Experimentally, unstrained Ba2Bi3 (Immm) has a volume of 38.43 Å³/atom (293 K, diffraction). Within r2SCAN+D3(BJ), Ba2Bi3 (space group Immm, No. 71) (+2% biaxial strain parallel to (001)) is found to have a volume of 39.7 Å³ per atom.

Within r2SCAN, BaSc2O2 (space group I4/mmm, No. 139) is found to have a resistivity times mean free path, ρλ (along c) of 57.84 10⁻¹⁶ Ω m².

Within PBEsol, W3Te (space group Pm-3n, No. 223) is found to have a bulk modulus of 248 GPa.

Measurements on ZrO2 (Pca21) find a volume of 11.28 Å³/atom (diffraction). polar orthorhombic zirconia was studied in PBEsol, where its volume equals 11.2 Å³ per atom.